Computed values

We ran MEAM (force field) on CoFe₆(0001) surface (No. 166) (film 11.3 angstroms in thickness) and found that its γ_surf is 2.6 J m-2.
When a (100)-oriented surface of ruthenium dioxide (RuO₂) (No. 12) (film 6.9 angstroms in thickness) is calculated with PBEsol, the γ_surf is 1.2 J m-2.
When an indium-on-tin substitution in strontium orthostannate (Sr₂SnO₄) (No. 64) (substitution level 1/4) is calculated with PBEsol, the total spin moment m_s of the cell is 1 μ_B and the largest local magnetic moment (spin contribution) is 0.154 μ_B.
We ran PBEsol on a (110)-oriented surface of lithium gallate (LiGaO₂) (No. 122) (film 7.9 angstroms in thickness) and found that its ionization energy is 6.3 eV.
When wurtzite manganese telluride(11-20) surface (film 6.6 angstroms in thickness) is calculated with LDA (remark: not the ground state), the electron work function is 4.9 eV. Measurements on MnTe (P63mc) find a work function of 4.2 eV (film, UPS).
When the (100) surface of Zr3W3N4 (C2) (7.8 Å film) is calculated with PBEsol, the D(E) averaged from about 0.2 eV below to about 0.2 eV above E_F is 0.503 states/eV per atom.
We ran r2SCAN+D3(BJ)-ATM on a lanthanum-on-strontium substitution in AgO₆Sr₂W (No. 12) (substitution level 1/6) and found that its ΔE_sub is -2.8 eV.
When a neutral tellurium vacancy (next to 1 Cd, 2 Mg and 1 Zn) in ordered Mg₀.₅Cd₀.₂₅Zn₀.₂₅Te (No. 38) (relative to the pure elements, supercell of 48 atoms) is calculated with PBEsol, the ΔE_f is 2.7 eV.
We ran MACE-MPA-0 (machine-learned potential) on GaNaTe₂ (No. 122) and found that its E_f is -0.6 eV/atom.
When LuNaO₂ (No. 141) is calculated with HSE06, the theoretical VBM–CBM gap is 5.6 eV.
We ran r2SCAN+SOC on a sulfur-on-phosphorus substitution (next to 3 Pd) in La₂P₂PdPt (No. 187) (substitution level 1/8) (remark: doubtful: it includes the strain energy of another functional's geometry) and found that its ΔE_sub is -0.3 eV.
We ran HSE06 on Mg substituting for Na (site 1 of 2) in Na2Te2O7 (Imma) (1 in 8) and found that its theoretical maximum gap around the Fermi energy is 2.187 eV and its theoretical E_gap (HOMO-LUMO) is 0.000 eV.